DFT results

tetragonal Ru2NdAsP [I4mm] (on the lattice of LaRu2AsP) was studied in HSE06 hybrid DFT, where its magnetic moment equals 0.74 Bohr magnetons per atom. tetragonal IrCa2O4 [I4/mmm] (on the lattice of Sr2IrO4) was studied in BLYP, where its electronic DOS in a window of about ±0.2 eV centered on the Fermi energy equals 0.563 states/eV per atom. Within vdW-DF-cx, Ru2O2I3Br [C2] (remark: doubtful: it includes the strain energy of another functional's geometry) is found to have an E_f of -0.73 eV atom⁻¹. Within r2SCAN meta-GGA, FePt2Pd [Pmmm] is found to have an incompressibility of 222 GPa. Within r2SCAN meta-GGA, orthorhombic MnRbCs2O4 [Imm2] (spins parallel) is found to have an average volume per atom of 22.8 Å³ per atom. C7H5Br2NO2 [P-1] (+2% uniaxial strain along [010]) was studied in rVV10, where its directional harmonic mean hole mass ⟨1/m_h*⟩⁻¹ equals 2.782 m_0, its energy difference ΔE with respect to the unstrained lattice equals 0.441 meV/atom and its tension-positive uniaxial stress equals 0.542 GPa. cubic CdHg2La [Fm-3m] was studied in DFT-LDA, where its incompressibility equals 76 GPa. cubic MnSrBa2O6 [Fm-3m] was studied in PBEsol+DMFT, where its maximum dynamically screened moment of a d shell in the paramagnetic state equals 1.313 μ_B, its largest equal-time local magnetic moment of any d shell equals 2.163 μ_B and its quasi-particle mass in units of the bare band mass equals 1.828. Within rVV10, triclinic C14H8CuP6O2 [P-1] (at 3 GPa) is found to have an electronic DOS in a window of about ±0.4 eV centered on the Fermi energy of 0.104 states/eV per atom. orthorhombic ruthenium monophosphide [Immm] was studied in HSE06 hybrid DFT, where its incompressibility equals 242 GPa. Within PET-OMat-S (machine-learned potential), hexagonal GaZn2Pt [P63/mmc] is found to have an E_f of -0.42 eV atom⁻¹. Within r2SCAN meta-GGA, trigonal W2NiCoP4 [P-3m1] (at 3 GPa) is found to have a unit cell dimension a of 3.294 Å, a c-axis length of 11.11 Å, a mass density of 9.686 g/cc, a mean NN distance of 2.307 Å, a shortest center-to-vertex distance in the Co coordination polyhedron of 2.237 Å and a longest center-to-vertex distance in the Co coordination polyhedron of 2.237 Å. Within LMBJ, tetragonal SiGeO4 [I-4] (+3.6% shear strain between [100] and [001]) is found to have an electron band mass of 0.75 m_0. orthorhombic Pd2CaSrO6 [Amm2] was studied in MACE-MPA-0 (machine-learned potential), where its average volume per atom equals 12.2 Å³ per atom. trigonal Re2Mo2S5Te3 [P3m1] was studied in DFT-LDA, where its electronic DOS in a window of about ±0.4 eV centered on the Fermi energy equals 0.451 states/eV per atom. LuZrSi2 [Amm2] was studied in HSE06 hybrid DFT, where its Debye temperature Θ_D from the average sound velocity equals 426.0 K. tetragonal MoAgLiO4 [I-4] was studied in MACE-MPA-0 (machine-learned potential), where its incompressibility equals 32 GPa. hexagonal molybdenum ditelluride (-0.75% biaxial strain in the (11-20) plane) was studied in DFT-LDA, where its directional harmonic mean hole mass ⟨1/m_h*⟩⁻¹ equals 1.529 m_0, its energy difference ΔE with respect to the unstrained lattice equals 0.941 meV/atom and its average in-plane stress (σ_xx + σ_yy)/2 (tensile > 0) equals -0.805 GPa. Mg4PdCu2 [R-3m] was studied in DFT (PBEsol), where its electronic DOS in a window of about ±0.2 eV centered on the Fermi energy equals 0.366 states/eV per atom. Within r2SCAN-L, rhombohedral In2Au3 [R-3m] is found to have an electronic DOS in a window of about ±0.2 eV centered on the Fermi energy of 0.330 states/eV per atom and a relative total energy (P-3m1 phase taken as zero) of 26.53 meV/atom. Within HSE06 hybrid DFT, Ir3Co2 [Cmmm] is found to have an average volume per atom of 13.4 Å³ per atom. Within HSE06 hybrid DFT, KTP-type TiRbPO5 (at 10 GPa) is found to have a calculated minimum direct band gap of 5.022 eV. In the lab, TiRbPO5 (Pna21) at ambient pressure shows an optical gap of 3.44 eV (along a, polarized transmission). CsKOsO4 [I-4] (on the lattice of CsRbOsO4) was studied in SOGGA11-X, where its calculated minimum direct band gap equals 4.578 eV. hexagonal Mn3Ge [P63/mmc] (at 4 GPa) was studied in PET-OMat-S (machine-learned potential), where its average volume per atom equals 11.4 Å³ per atom.